Calculated properties

Calculations on TaNbAsN (Pmm2) with GGA-PBEsol yield a DOS within ~0.2 eV of EF of 0.151 states/eV per atom, a shear modulus (VRH average) of 129.5 GPa, an isotropic Young's modulus in the Voigt–Reuss–Hill (VRH) scheme of 328.6 GPa, a ν (Hill average) of 0.269, an isotropic aggregate VP of 6.141 km/s and a transverse elastic wave velocity in the polycrystal of 3.453 km/s.

With SevenNet-l3i5+D3(BJ) (machine-learned potential), we obtain for CaClI (C2/m) (+1.5% uniaxial strain along [001]) an E_strained − E_unstrained of 0.622 meV/atom and a σ (uniaxial, tension positive) of 0.397 GPa.

Calculations on CuIrSc2 (Fm-3m) (+0.8% biaxial strain in the (110) plane) with revTPSS yield a DOS within ~0.2 eV of EF of 0.601 states/eV per atom and an average Fermi velocity of 4.841 10⁵ m/s.

Calculations on Ba (Im-3m) (-1.5% biaxial strain in the (001) plane) with DFT-LDA yield a mean atomic volume of 53.5 Å³ per atom. Experiment gives unstrained Ba (Im-3m) a volume of 62.50 Å³/atom (5 K, diffraction).

With HSE, we obtain for ordered Rb0.8Cs0.2H (R-3m) a calculated VBM–CBM gap of 3.65 eV.

Calculations on Ir6MoV (Fm-3m) with DFT-LDA yield a mean atomic volume of 13.7 Å³ per atom.

With MACE-MPA-0 (machine-learned potential), we obtain for SnIrNiMn (Pmmm) a lowest optical phonon frequency at Γ (imaginary shown as negative) of 106.3 cm^-1.

With r²SCAN, we obtain for CuLuSrS3 (Cmcm) a crystallographic density Dx of 5.543 g cm⁻³, an average nearest-neighbor distance of 2.493 Å, a cell length a of 3.893 Å, a cell parameter along the b axis of 12.98 Å, a cell parameter along the c axis of 10.02 Å and a Lu-site bond length averaged over the 6 nearest neighbours of 2.693 Å. In experiments on CuLuSrS3 (Cmcm), a = 3.911, b = 12.95, c = 10.021 Å (powder XRD, on the paper's own axes).

Calculations on silicon monotelluride (Cmc21) (-1% biaxial strain in the (010) plane) with PBEsol on HSE06 bands + spin-orbit coupling yield a 300 K electron mobility averaged over x, y and z of 396.1 cm² V⁻¹ s⁻¹, an electron mobility μn (avg. in strained plane, T = 300 K) of 381.0 cm² V⁻¹ s⁻¹, a μn (300 K, normal to strain plane) of 426.3 cm² V⁻¹ s⁻¹, a direction-averaged hole drift mobility at 300 K of 16.97 cm² V⁻¹ s⁻¹, an average hole mobility in the strained plane at 300 K of 19.25 cm² V⁻¹ s⁻¹ and a μh,⊥ (⊥ to strained plane, T = 300 K) of 12.41 cm² V⁻¹ s⁻¹.

With RPA@PBEsol, we obtain for Ga3Fe2 (P-3m1) (remark: doubtful: it includes the strain energy of another functional's geometry) an E_form of -0.16 eV atom⁻¹.

With r²SCAN, we obtain for Sn7C (Amm2) a mean atomic volume of 30.0 Å³ per atom.

With GGA-PBEsol, we obtain for PtNiZn2Y2Ge4 (C222) an E_form of -0.67 eV atom⁻¹.